Calculated properties

Q: What does DFT-r2SCAN give for ilmenite sodium bismuthate?
A: The volume is 14.3 Å³/atom.
As measured, it has a volume of 14.30 Å³/atom (diffraction).

Task: estimate the DFT-r2SCAN result for tetragonal CoMnN₂ (space group P4̄m2).
Answer: volume 10.2 Å³/atom

Task: estimate the r²SCAN+rVV10 result for orthorhombic RbB₃O₅ (rubidium triborate) (space group P2₁2₁2₁).
Answer: volume 12.0 Å³/atom
As measured, it has a volume of 12.75 Å³/atom (diffraction).

Task: estimate the DFT-r2SCAN result for monoclinic BaCdSb (space group C2/m).
Answer: volume 32.9 Å³/atom

Q: What does HSE06+D3 give for orthorhombic KBiFe₂O₅ (space group Cmc2₁)?
A: The volume is 14.4 Å³/atom.

Q: What does r²SCAN+rVV10 give for orthorhombic K₂Pb₂TeSe₂ (space group I2₁2₁2₁)?
A: The volume is 33.3 Å³/atom.

Task: estimate the DFT-r2SCAN result for orthorhombic YWC₂ (space group Pnma).
Answer: volume 13.0 Å³/atom

Q: What does DFT-HSE06 give for orthorhombic KMnO₂ (space group Pmmn)?
A: The volume is 13.3 Å³/atom.

Q: What does r²SCAN+rVV10 give for CdSe (space group Pm-3m)?
A: The volume is 21.6 Å³/atom.
Measurements on CdSe (P63mc) find a volume of 28.05 Å³/atom (diffraction).

Q: What does r²SCAN+rVV10 give for tetragonal Rb₂PdSe₂S₄ (space group P4₂/m)?
A: The volume is 26.6 Å³/atom.

Q: What does r²SCAN+U give for hexagonal CaNiO₃ (space group P6₃/mmc)?
A: The volume is 10.9 Å³/atom.

Q: What does DFT-PBE give for hexagonal TaFeB (space group P6̄2m)?
A: The volume is 11.0 Å³/atom.

Task: estimate the r²SCAN+rVV10 result for orthorhombic LiNbO₃ (lithium niobate) (space group Cmcm).
Answer: volume 11.4 Å³/atom
When LiNbO3 (R3c) is measured, the volume is 10.62 Å³/atom (300 K, diffraction).

Q: What does DFT-PBE give for hexagonal SrZnSi (space group P6₃/mmc)?
A: The volume is 24.1 Å³/atom.

Task: estimate the DFT-r2SCAN result for LuBiGeWO8 (space group I-4).
Answer: volume 12.2 Å³/atom

Task: estimate the r²SCAN+rVV10 result for orthorhombic K₆LaSb₃ (space group Cmc2₁).
Answer: volume 41.3 Å³/atom